rSCAN run on Mn2CoGa (F-43m) finished: net magnetic moment = 1.99 μB per atom [experimental value: saturation moment per atom 0.5125 μB (polycrystal, 5 K, SQUID VSM magnetisation)]
LDA (VWN) run on Nb2Pd (I4/mcm), -1.6% biaxial strain in the (001) plane finished: density of states within about 0.2 eV of the Fermi level = 1.141 states/eV per atom
TPSS run on HfZrRe4 (F-43m) finished: formation energy = -0.33 eV per atom
WC run on Mg3CdS4 (P-43m) (remark: doubtful: it includes the strain energy of another functional's geometry) finished: energy of mixing from MgS and CdS in the F-43m structure = -0.769 meV/atom
DFT-r2SCAN run on Cd1 Mg1 N4 Pb2 (I-4, tetragonal) (remark: without LO-TO splitting) finished: highest zone-center phonon frequency = 544 cm⁻¹
HISS run on Al2 Ga1 In1 S1 Se1 Te2 (Cm, monoclinic) finished: calculated band gap = 2.02 eV
PET-OMat-S (machine-learned potential) run on Ni5 Tl1 (Cmmm, orthorhombic) finished: shear modulus (Hill average) = 54.98 GPa, Young's modulus (Hill average) = 147.9 GPa, Poisson's ratio (Hill average) = 0.345, longitudinal speed of sound in a polycrystal = 4.603 km/s, transverse speed of sound in a polycrystal = 2.239 km/s, elastic Debye temperature = 322.2 K
DFT-HSE06 run on Cu2 Mg1 Se2 Si1 Te2 (Fmm2, orthorhombic) finished: calculated band gap = 1.51 eV
DFT-PBEsol run on Ag1 Al3 Pt1 Ru1 (Amm2, orthorhombic), lattice fixed to that of RuPtCuAl3 finished: density of states within about 0.2 eV of the Fermi level = 0.460 states/eV per atom, Drude plasma energy (mean over directions) = 4.388 eV, resistivity times mean free path, ρλ (mean over directions) = 12.25 10⁻¹⁶ Ω m²
SevenNet-0 (machine-learned potential) run on Sb3 Y1 Zn3 (P63/mmc, hexagonal) finished: volume = 26.9 Å³ per atom
DFT-PBEsol run on Ba1 Cd2 Sr1 Zn2 (P-3m1, trigonal), lattice fixed to that of BaSrAg2Zn2 finished: calculated band gap = 0.00 eV
DFT-HSE06 run on Ga1 Sc2 Zn1 (Fm-3m, cubic) finished: density of states within about 0.2 eV of the Fermi level = 0.454 states/eV per atom, mean Fermi velocity = 4.706 10⁵ m/s